Simulation summary

Ti2O3, (11-20) film, about 8 Å thick by HSEsol (remark: doubtful) -> electron affinity 3.58 eV
CrBr2 in P42/mnm, (001) surface, 9.4 Å film by HSE06 -> electron affinity 4.13 eV
orthorhombic InGaS$_{3}$ in Cmc2$_{1}$, sheet, 2L by LAK -> electron affinity 4.29 eV
MgZn4O5 in Immm, (010) surface, 4.3 Å film by LDA -> electron affinity 4.14 eV; vs measured: Zn0.8Mg0.2O (P63mc): electron affinity = 3.7 eV (film, UPS and UV-vis Tauc gap)
tetragonal CaAg$_{2}$SnS$_{4}$(100) surface in I$\bar{4}$2m, 9.2 Å thick layer by optB88-vdW -> electron affinity 4.39 eV
monoclinic VTaO$_{4}$(001) surface in P2$_{1}$/c, 7.5 Å thick layer by r²SCAN+D3(BJ) -> electron affinity 4.37 eV
monoclinic ordered Sn$_{0.5}$Ge$_{0.5}$S$_{0.75}$Se$_{1.25}$ in Pm, sheet, 3L by PBEsol+D3(BJ) (remark: doubtful) -> electron affinity 5.76 eV
triclinic Y$_{3}$CuO$_{6}$(110) surface in P$\bar{1}$, 11.5 Å thick layer by PBEsol -> electron affinity 4.96 eV
Li$_{2}$TlCl$_{3}$, (010) film, ca. 8 Å thick, in the ordered crystal's own setting, outermost Tl sites occupied by In by optB88-vdW -> electron affinity 3.28 eV
TiVO4 in P21/m, (010) surface, 11.0 Å film by r2SCAN -> electron affinity 5.04 eV
triclinic HgTeCl in P$\bar{1}$, sheet, 3L by HSE06+D3 -> electron affinity 4.24 eV
orthorhombic Sr$_{2}$PtH$_{6}$(110) surface in Cmce, 10.3 Å thick layer by HSE06 -> electron affinity 1.60 eV
trigonal Y$_{2}$CF$_{2}$(11$\bar{2}$0) surface in P$\bar{3}$m1, 7.3 Å thick layer by r²SCAN+D3(BJ) -> electron affinity 1.60 eV
Rb$_{2}$NiSb$_{2}$, (100) film, ca. 7 Å thick, in the ordered crystal's own setting, outermost Sb sites occupied by Bi by r2SCAN -> electron affinity 2.02 eV
monoclinic InGa$_{2}$P$_{2}$Sb(010) surface in Cm, 6.2 Å thick layer by SCAN+rVV10 -> electron affinity 4.74 eV
barite (barium sulfate), (001) surface, 3.6 Å thick layer by r²SCAN+D3(BJ)-ATM -> electron affinity 1.49 eV